First-principles data

| compound | symmetry | case | measured | method | remark | εs |
|---|---|---|---|---|---|---|
| AlInO2 | I4mm | - | - | DFT-r2SCAN | - | 9 |
| BaMg₂As₂O₈ | R3̄ | under 4.5 GPa pressure | - | r2SCAN+D4 | - | 8 |
| barium silver phosphide Ba₂AgP | R3̄m | - | - | DFT-PBEsol | doubtful | 18 |
| orthorhombic lanthanum gallate | Pnma | biaxial ε∥ = +1.5%, (001) plane | unstrained LaGaO3 (Pnma): static permittivity 25 (single crystal) | DFT-PBEsol | - | 28 |
| Ag₃SeF | R3 | - | - | DFT-r2SCAN | doubtful | 16 |
| scheelite-type barium tungstate | - | under 3 GPa pressure | BaWO4 (I41/a) at ambient pressure: static permittivity 8.4 (powder, microwave permittivity measurement) | DFT-r2SCAN | - | 8 |
| Li₂LaO₆I | R3̄ | under 8 GPa pressure | - | DFT-PBEsol | - | 14 |
| CsHO | Cmc2₁ | - | - | DFT-r2SCAN | - | 12 |